Calculated properties

titanium dioxide-II (Pbcn) by PBEsol -> density 4.374 g/cm³, mean distance to the nearest neighbour 1.866 Å, lattice constant a 4.534 Å, lattice constant b 5.488 Å, lattice constant c 4.875 Å, mean distance from the Ti site to its 6 nearest neighbours 1.964 Å [expt.: density 4.329 g/cm³ (TiO2 II (α-PbO2 type)), a = 4.531, b = 5.501, c = 4.906 Å (powder, on the paper's own axes)]
Ga5PAs4 (I-4m2) by AM05 -> electron effective mass 0.05 m_e
ScTaO₄ (scandium tantalate) (Cmmm), -3.6% biaxial strain in the (001) plane by PBE (remark: without LO-TO splitting) -> highest zone-center phonon 860 cm-1
ordered KCl₀.₅Br₀.₅ (R-3m), -1.5% uniaxial strain along [11-20] by PBE -> energy relative to the unstrained cell 0.643 meV/atom, uniaxial stress, positive in tension -0.272 GPa
NbVN₂ (Pmm2), -1% uniaxial strain along [100] by PBEsol -> lattice constant a 2.813 Å, lattice constant b 5.497 Å, lattice constant c 9.836 Å, density 7.503 g/cm³, mean distance to the nearest neighbour 2.099 Å, shortest distance from Nb to its first shell of neighbours 2.137 Å
ordered Sc₀.₇₅In₀.₂₅N (P4/mmm), +1% uniaxial strain along [100] by PET-MAD-S 1.6 (machine-learned potential) (remark: without LO-TO splitting) -> highest zone-center phonon 630 cm-1
PdPt₃ (Pm-3m) by PET-OMat-S (machine-learned potential) -> bulk modulus 225 GPa
Be₁₅Cr₆Cu₈ (Fm-3m) by PBE -> calculated gap between filled and empty bands at the mesh's k-points, which can be wider than the band gap (0 if under 0.1 eV) 0.00 eV
Bi₄AsTe₄I (C2/m), +3% biaxial strain in the (100) plane by PBE+D3(BJ) -> volume 33.7 Å³/atom
CoNiCuSn (P2₁/m), +1.5% uniaxial strain along [001] by PBE -> lattice constant a 4.676 Å, lattice constant b 4.266 Å, lattice constant c 5.430 Å, density 9.196 g/cm³, mean distance to the nearest neighbour 2.571 Å, shortest distance from Ni to its first shell of neighbours 2.544 Å
cementite-type Pd₃P, -0.8% uniaxial strain along [010] by PET-OMAD-S (machine-learned potential) -> energy relative to the unstrained cell 0.435 meV/atom, uniaxial stress, positive in tension -1.252 GPa
ZrCoBi (F-43m), -0.5% uniaxial strain along [001] by PBEsol -> density 10.34 g/cm³, mean distance to the nearest neighbour 2.656 Å, shortest distance from Co to its first shell of neighbours 2.656 Å, longest distance from Co to its first shell of neighbours 2.656 Å, mean transverse strain 0.106 %
zinc-blende copper(I) chloride (F-43m), started as R3m by GW (G0W0 from PBE) -> calculated band gap 1.69 eV [expt.: band gap 3.4 eV]
simple cubic antimony, at 2 GPa by r²SCAN (remark: doubtful) -> density of states within about 0.2 eV of the Fermi level 0.439 states/eV per atom
YSc2InN4 (Cccm) by PBEsol -> density 5.915 g/cm³, mean distance to the nearest neighbour 2.256 Å, lattice constant a 6.516 Å, lattice constant b 9.247 Å, lattice constant c 6.516 Å
PbSe (lead selenide), two-dimensional structure, +0.5% uniaxial strain in its plane, at right angles to a shortest lattice vector by r²SCAN -> electron affinity 3.00 eV
CrFeSTe (P3m1) by PBEsol -> magnetic moment 0.02 μB/atom
CsCNS (Pnma), +2.4% shear strain between [010] and [001] by r2SCAN+rVV10 (remark: doubtful) -> hole mass (harmonic mean over directions) 3.989 m_e
La₂FeAlO₆ (P4/mmm) by MACE-MPA-0 (machine-learned potential) -> volume 11.7 Å³/atom
A-type lutetium oxide (P-3m1), +1.6% uniaxial strain along [0001] by PET-MAD-S 1.6 (machine-learned potential) -> volume 12.8 Å³/atom [expt.: unstrained Lu2O3 (I213): volume 13.94 Å³/atom (diffraction)]
ordered Ir₂Ge₀.₇₅Si₀.₂₅ (Pmm2) by LDA -> density of states within about 0.4 eV of the Fermi level 0.493 states/eV per atom
TaTiC₂ (P6₃mc), at 5 GPa by optB88-vdW -> volume 12.4 Å³/atom
ordered Si₀.₅Sn₀.₅ (Fm-3m) by r2SCAN+rVV10 (remark: doubtful: it includes the strain energy of another functional's geometry) -> energy relative to the Amm2 structure -5.08 meV/atom
Sc₂InGaO₆ (P-3m1) by PBEsol -> formation energy -2.56 eV/atom